formula, symmetry, case, theory, remark, volume [Å³ per atom], observed
Ti2CN, R-3m, -, PET-MAD-S 1.6 (machine-learned potential), -, 9.9, -
TiGe3O8, C2/m, -1% biaxial strain in the (010) plane, rigid-ion Morse (force field), -, 9.5, -
CdMnSe2, Cm, under biaxial strain of +1.6% in the (010) plane, PET-OMat-S (machine-learned potential), -, 28.2, -
TiReFeCo, P4mm, -, DFT (LDA), -, 12.2, -
MoGeSi, Pnma, +1.2% biaxial strain in the (001) plane, PET-MAD-S 1.6 (machine-learned potential), -, 15.1, -
MnFeNi2, Pmmm, -, PET-OMat-S (machine-learned potential), doubtful: it relaxed to a cell whose proportions differ from the given one's by over 8%, 11.7, -
Mg2Zn3O5, R3m, -, PET-OMat-S (machine-learned potential), -, 12.3, -
LaB6, Pm-3m, -, DFT-PBE, -, 10.3, volume 10.26 Å³/atom (diffraction)
SbAlSeTe2, R3m, -, DFT (LDA), -, 26.7, -
BaNi2AsSb, I4mm, "ε_[001] = +3%, uniaxial", MACE-MPA-0 (machine-learned potential), -, 22.2, -
cubic LuH2, -, under biaxial strain of -0.5% in the (111) plane, CHGNet 0.3.0 (machine-learned potential), -, 10.6, unstrained LuH2 (Fm-3m): volume 10.62 Å³/atom (diffraction)
K2LiScCl6, Fm-3m, -, DFT-PBE, -, 25.9, -
MoReS4, P-6m2, under 1.5 GPa, optB88-vdW, -, 17.8, -
PbBi2Te4, I-4m2, -, optB88-vdW, -, 37.6, -
alpha-Ti, P6_3/mmc, -, DFT (LDA), -, 16.2, volume 17.66 Å³/atom (diffraction)
MgSiN2, P-6m2, -, PBE+D3(BJ), -, 12.9, -
ordered MgSe0.25Te0.75, P-4m2, -, TPSS, -, 32.3, -
AlGa2As3, I-4m2, -, GFN1-xTB (tight binding), -, 23.2, -
Zr2MoN3, P-3m1, -1.6% uniaxial strain along [0001], DFT-PBEsol, -, 11.0, -
AgCu5Sn2, Pmm2, -1.6% biaxial strain in the (001) plane, DFT (r2SCAN), -, 14.8, -
TaNbW2, P2/m, +1.5% uniaxial strain along [010], MACE-MPA-0 (machine-learned potential), -, 17.1, -
Ge3Si5, Cm, at 8 GPa, DFT (r2SCAN), -, 19.5, -
ordered Ge0.25Si0.75O2, Cmmm, under biaxial strain of -1.5% in the (001) plane, PET-MAD-S 1.6 (machine-learned potential), -, 8.0, -
Sn7GeO8, Cm, -, vdW-DF-C09, doubtful: it relaxed to a cell whose proportions differ from the given one's by over 8%, 16.6, -
NbWO5, Amm2, +2.4% biaxial strain in the (001) plane, DFT-PBE, -, 14.2, -
Ba2CrReO6, Fm-3m, -, SevenNet-l3i5 (machine-learned potential), -, 13.4, -
HfTi2TaSi4, Pmmm, -, MACE-MPA-0 (machine-learned potential), -, 15.6, -
WC-type MoP, -, under 2.5 GPa, DFT-PBEsol, -, 14.0, MoP (P-6m2) at ambient pressure: volume 14.35 Å³/atom (diffraction)
BiVC2, P6_3mc, under biaxial strain of -1.2% in the (0001) plane, DFT (LDA), -, 16.3, -
NiFe, R-3m, -, MACE-MPA-0 (machine-learned potential), -, 11.4, NiFe (P4/mmm): volume 11.49 Å³/atom (diffraction)
Mn3Zn9B5, P-62m, -, DFT-PBE, -, 11.5, -
InGaSeTe, Ima2, -, DFT-PBE, -, 29.2, -